DFT results

Magnéli phase Ti6O11
functional: r2SCAN+U
calculated smallest direct gap: 0.63 eV

Ni2PtAl2Ge [P4/mmm]
functional: r2SCAN
shear modulus: 29 GPa
elastic modulus: 83 GPa

MgSeO3·2H2O [P2_1/c]
functional: HSE06
calculated smallest direct gap: 6.47 eV

CaF2 [Fm-3m]
functional: TDDFT on the F centre (PBE0, in an embedded cluster)
average TD-DFT excitation energy of the F-center absorption band: 3.16 eV
lowest F-center absorption energy (TDDFT): 3.16 eV
splitting of the F-center band components at the TD-DFT level: 0.00 eV

Tl2Se [P63/mmc]
functional: r2SCAN+rVV10
mean atomic volume: 31.9 Å³ per atom

HfGe [Pnma], dilute Au solute
functional: r2SCAN
solution energy of Au: 0.27 eV
heat of solution of gold at its solubility limit: 0.50 eV
volume change per Au solute atom: 5.3 Å^3
binding energy Eb of the Au–vacancy pair: 0.19 eV

BaF2 [P-62m]
functional: HSE06
calculated energy band gap: 8.42 eV
observed: BaF2 (Fm-3m): band gap 10.5 eV

Ni9Pt7 [R-3m], (0001) surface
functional: r2SCAN
remark: on the Ni3Pt side of (0001), O next to Ni, H to Pt
r2SCAN activation energy for dissociation of adsorbed H2O: 0.39 eV
r2SCAN saddle-point energy for H2O dissociation: -0.18 eV
r2SCAN final-state (FS) energy of H2O split into neighbouring adsorbates: -1.54 eV

ScTi2Ir3 [C2/m]
functional: PBEsol
E_form: -0.86 eV per atom

Zr2Ni6Rh [C2/m], (13-1)-oriented surface
functional: r2SCAN
surface energy γ: 2.27 J m⁻²

AgCoTe4 [P2_1/c]
functional: r2SCAN+rVV10
density: 7.72 g/cm³
energy relative to competing phases: 17 meV per atom
E_coh: 3.13 eV per atom
N(EF): 0.38 per eV per atom

Zr2Ag2Al [P4mm]
functional: r2SCAN
calculated energy band gap: 0.00 eV

NbTe2 [R3m]
functional: r2SCAN+D4
K0: 30 GPa

Lu2Be17 [R-3m]
functional: r2SCAN
net spin moment: 0.00 μB per atom

NaCu3Ge4O12 [Im-3]
functional: r2SCAN
mean atomic volume: 9.2 Å³ per atom

NbOF3 [Imm2]
functional: r2SCAN
mean atomic volume: 13.3 Å³ per atom